compound  symmetry  system  experimental value  functional  remark  result
SrHf(BO3)2  R-3  element: Sr  -  PBEsol, harmonic  -  one-dimensional root mean square displacement of strontium atoms at 298 K (PBEsol) 0.096 Å
Au4P2S6  #2  -  -  hybrid DFT (HSE06)  -  calculated direct band gap 1.65 eV
Mn5PtSn2  P4/mmm  -  -  DFT-PBE  -  average volume per atom 15.1 Å³ per atom
Ti2SbN  P63/mmc  -  -  DFT (r2SCAN)  -  calculated electronic band gap 0.00 eV
Gd-Ni-Pb compound Gd2Ni2Pb  #65  -  -  DFT (r2SCAN)  -  formation enthalpy -0.47 eV atom⁻¹
zirconium silicide ZrSi2  #70  -  ZrSi2 (Cmcm): density 4.7 g/cm³  DFT-PBE  -  theoretical density 4.90 g cm⁻³; ΔE vs. competing phases 99 meV per atom; cohesive energy 5.67 eV atom⁻¹; N(EF) 0.34 per eV per atom
Li3CoH6  P21/c  -  -  DFT-PBE  -  calculated direct band gap 2.28 eV
sodium tantalum niobium oxide Na2TaNbO6  #146  -  -  hybrid DFT (HSE06)  -  calculated electronic band gap 5.89 eV
K2Sr(O2)2  #72  -  -  DFT (r2SCAN)  without LO-TO splitting  highest phonon wavenumber at q = 0 (without LO–TO splitting) 834 1/cm
Sc2(SO4)3  #167  -  Sc2(SO4)3 (R-3): density 2.579 g/cm³  DFT (r2SCAN)  -  theoretical density 2.49 g cm⁻³; ΔE vs. competing phases -324 meV per atom; cohesive energy 5.25 eV atom⁻¹
lanthanum cobalt arsenide LaCo2As2  #139  -  net moment 0.176 μB/atom (with 1.98 Co atoms per formula unit, at 10 K, from the magnetisation in a field, on a polycrystal)  DFT (LDA)  -  highest magnetic moment on any atom 0.67 μB; magnetisation μ0M 0.21 T; magnitude of the spin polarization at the Fermi level 11 %; FM stabilisation energy against the most favourable competing order 7 meV per magnetic atom
BrCl3  #12  -  -  r2SCAN+rVV10  -  calculated direct band gap 1.72 eV
Hf-Zr-Al compound Hf2Zr2Al3  #191  -  -  DFT-PBE  -  theoretical density 7.51 g cm⁻³; ΔE vs. competing phases 16 meV per atom; cohesive energy 5.48 eV atom⁻¹; N(EF) 0.52 per eV per atom
LiSrH3  P63/mmc  -  -  G₀W₀@r2SCAN  -  minimum direct band gap Eg (G0W0 on r2SCAN) 4.49 eV; energy difference between the lowest direct and fundamental quasiparticle gaps (G₀W₀, r²SCAN starting point) 0.00 eV
potassium vanadium tungsten chloride KVWCl6  #174  -  -  r2SCAN+U+rVV10  -  formation enthalpy -1.49 eV atom⁻¹
nickel vanadium sulfide Ni2VS4  #12  -  -  DFT (r2SCAN)  -  theoretical density 4.57 g cm⁻³; ΔE vs. competing phases 48 meV per atom; cohesive energy 4.39 eV atom⁻¹; N(EF) 0.34 per eV per atom
Li-In compound Li5In4  #164  -  -  DFT (r2SCAN)  -  average volume per atom 19.3 Å³ per atom
silver gold oxide AgAuO2  #141  -  -  r2SCAN+rVV10  -  average volume per atom 15.5 Å³ per atom
potassium strontium cobalt oxide K2Sr2Co2O7  #162  -  -  r2SCAN+U  -  theoretical density 3.81 g cm⁻³
Mg-Ag compound Mg5Ag  #166  -  -  DFT (r2SCAN)  -  magnetic moment per atom 0.00 μB/atom
Mn2SeS  #26  -  -  r2SCAN+rVV10  -  highest magnetic moment on any atom 4.15 μB; magnetisation μ0M 0.00 T; FM stabilisation energy against the most favourable competing order -161 meV per magnetic atom
HfGeS3  #11  -  -  r2SCAN+rVV10  -  formation enthalpy -1.20 eV atom⁻¹
rubidium titanium nitride Rb2TiN2  #72  -  -  r2SCAN+rVV10  -  bulk modulus B 46 GPa
lithium terbium oxide LiTbO2  #62  -  -  hybrid DFT (HSE06)  4f levels left out  calculated electronic band gap 6.24 eV
cesium vanadium fluoride CsVF3  #194  -  -  PBE+U  -  average volume per atom 19.9 Å³ per atom
potassium copper manganese sulfide KCuMnS2  #74  -  -  DFT-PBE  -  formation enthalpy -0.76 eV atom⁻¹
Ba2PBr  #166  -  density 4.33 g/cm³ (anti-α-NaFeO2 type)  DFT (r2SCAN)  -  theoretical density 4.25 g cm⁻³; ΔE vs. competing phases -82 meV per atom; cohesive energy 4.05 eV atom⁻¹
lanthanum bismuth iron oxide LaBi3Fe4O12  #161  -  -  r2SCAN+U  -  magnetic moment per atom 0.00 μB/atom
Ir-Bi compound IrBi2  #14  -  -  r2SCAN+rVV10  -  average volume per atom 24.7 Å³ per atom
LiMnPO4  #62  -  ordered moment 4.29 μB (olivine, for Mn)  r2SCAN+U  -  highest magnetic moment on any atom 4.24 μB; magnetisation μ0M 0.00 T; FM stabilisation energy against the most favourable competing order -13 meV per magnetic atom
titanium iron arsenide TiFeAs  #139  -  -  DFT (r2SCAN)  -  ΔE vs. competing phases 10 meV per atom
cesium manganese arsenide CsMn4As3  #123  -  -  r2SCAN+rVV10  -  theoretical density 5.18 g cm⁻³; cohesive energy 3.56 eV atom⁻¹